Simulation summary

Calculations on Tl2RuCl2Br4 (space group C2/m) ((010) plane strained biaxially by -2.25%) with HSE yield a magnetic moment of 0.22 μB/atom.

Calculations on Ti4Nb4W4CoCu3 (space group P-43m) with r²SCAN yield a magnetic moment of 0.10 μB/atom.

Calculations on ordered ScZr0.5Ti0.5Co2 (space group P4/mmm) with DFT-LDA yield a magnetic moment of 0.20 μB/atom.

With r²SCAN+SOC, we obtain for Ta2W2Co (space group I4/mmm) (remark: not the ground state) a magnetic moment of 0.35 μB/atom.

Calculations on TaVTi2Se8 (space group P-1) with optB88-vdW yield a magnetic moment of 0.14 μB/atom.

Calculations on Ta2FeCu (space group P4/mmm) (on the lattice of Hf2FeCu) with r²SCAN-L yield a magnetic moment of 0.29 μB/atom.

With TPSS, we obtain for TlNiGaF6 (space group P312) a magnetic moment of 0.22 μB/atom.

Calculations on V2MoSe6 (space group P-6m2) (+2% uniaxial strain along [11-20], other dimensions held) with r²SCAN+rVV10 yield a magnetic moment of 0.22 μB/atom.

With GGA-PBEsol, we obtain for Pu2O3 (space group P-3m1) a magnetic moment of 2.00 μB/atom.

Calculations on BaCuMnTe3 (space group P21/m) with r²SCAN yield a magnetic moment of 0.67 μB/atom.

With GGA-PBEsol, we obtain for ordered NbVRuAl0.75Ga0.25 (space group P-43m) a magnetic moment of 0.70 μB/atom.

Calculations on BaIrPtO6 (space group P312) with LAK yield a magnetic moment of 0.33 μB/atom.

With r²SCAN, we obtain for Mn4Co8Sn3Si (space group R-3m) (on the lattice of Mn4Co8Ge3Si) a magnetic moment of 1.25 μB/atom.

With r²SCAN+rVV10, we obtain for LaFe2Zn2C (space group P4/mmm) (at the lattice parameters of LaRu2Zn2C) a magnetic moment of 0.78 μB/atom.

Calculations on CoPt2Cu3 (space group Pmmm) ((001) plane strained biaxially by +1.5%) with HSE yield a magnetic moment of 0.44 μB/atom.

With GGA-PBEsol, we obtain for spinel CuCr2S4 (starting from the Fd-3m phase) a magnetic moment of 0.72 μB/atom. Measurements on it find a saturation moment per atom of 0.6571 μB (polycrystal, 4.2 K, pendulum magnetometer).